DFT results

crystal; space group; method; bulk modulus K [GPa]; expt.
Y₂ScN₃; No. 164; r2SCAN; 181; -
GdYBi₂₂Cu₈O₄₈; No. 1; r2SCAN+U; 59; -
Ca2BiBr; I41/amd; r2SCAN+rVV10; 30; -
MgZn₂O₃; No. 36; r2SCAN; 141; -
BaSc4Ru4; I4/mmm; r2SCAN; 100; -
Ac₃AlN; No. 221; r2SCAN; 60; -
β-indium sesquiselenide; No. 166; r2SCAN; 26; In2Se3 (beta' (monoclinic, layered), C2/m): bulk modulus = 41.7 GPa (powder, synchrotron XRD in diamond anvil cell)
Li2MnHfO4; P4122; r2SCAN+U; 112; -
Zn₅Al₄S₁₁; No. 1; r2SCAN; 55; -
Fe₂Cr₃O₁₂; No. 148; r2SCAN+U; 25; -
Mg₂ZnBN₃; No. 194; r2SCAN; 119; -
K2HgTiTe4; I-42m; r2SCAN+rVV10; 23; -